## Ba₂CaMg₃ (space group P4/mmm, #123), strontium on the calcium site (Sr_Ca), 1/4 substitution
r²SCAN results
mean density of states in a window of roughly ±0.4 eV centred on E_F: 0.906 states/eV per atom

## Ca₄AlSn₃ (space group I4/mcm, #140), (101) facet, 5.3 Å thick
r²SCAN results
mean density of states in a window of roughly ±0.2 eV centred on E_F: 0.628 states/eV per atom

## Ca₃Mg₂Al₇, (100) slab, about 14 Å thick, orientation given in the ordered crystal's axes, with tin in place of the outermost aluminum
HSE06 results
remark: doubtful: a label or description may not fit the structure that was computed
E_vac − E_F: 3.42 eV

## Ru₂GeSi (space group P2₁, #4)
HSE06 results
calculated band gap E_g: 0.65 eV
measured: RuSi0.5Ge0.5 (alloy, P213): band gap = 0.2 eV (electrical transport)

## Sr₂HfPtO₆ (space group C2/m, #12), bismuth on the hafnium site (Bi_Hf), 1/4 substitution
SCAN+rVV10 results
remark: doubtful: it includes the strain energy of another functional's geometry
substitution energy: 9.90 eV

## Li₂PbGeCl₆ (space group R3, #146), gallium on the germanium site (Ga_Ge), 1/4 substitution
LDA results
remark: doubtful: it includes the strain energy of another functional's geometry
substitution energy: 0.45 eV

## Ba₂UCuO₆ (space group I4/m, #87), (100) facet, 8.5 Å thick
HSE06 results
remark: doubtful: the result may have an error that comes from the set-up or the analysis
maximum local spin moment: 0.622 μ_B

## TaPO₅ (space group P4/nmm, #129), neutral missing phosphorus atom (v_P), pure-element reservoirs, 28-atom supercell
r²SCAN results
energy of formation: 16.57 eV

## CoPt, (001) slab, thickness of about 7 Å, with substitution of the outermost Pt by Ni
optPBE-vdW results
mean density of states in a window of roughly ±0.2 eV centred on E_F: 1.602 states/eV per atom
spin polarisation near the Fermi level: -77.29 %
maximum local spin moment: 1.723 μ_B

## Ca₆Sn₂O (space group P-3m1, #164), (10-11) facet, 12.3 Å thick
MACE-MPA-0 (machine-learned potential) results
surface energy: 0.62 J m⁻²

## Fe₂B (space group I4/mcm, #140), nickel on the iron site (Ni_Fe), 1/16 substitution
r²SCAN results
mean density of states in a window of roughly ±0.4 eV centred on E_F: 0.459 states/eV per atom
spin polarisation near the Fermi level: -41.28 %
net spin magnetization integrated over the cell: 34.77 μ_B
maximum local spin moment: 2.584 μ_B

## SnGeO₃ (space group R-3, #148)
r2SCAN+rVV10 results
onset energy of strong light absorption (abs. coeff. 10/μm): 3.392 eV
optical reflectivity at a wavelength of 589 nm: 14.05 %
index of refraction at 589 nm: 2.199
k at 589 nm: 0.000
index of refraction at 193 nm: 1.836
k at 193 nm: 0.646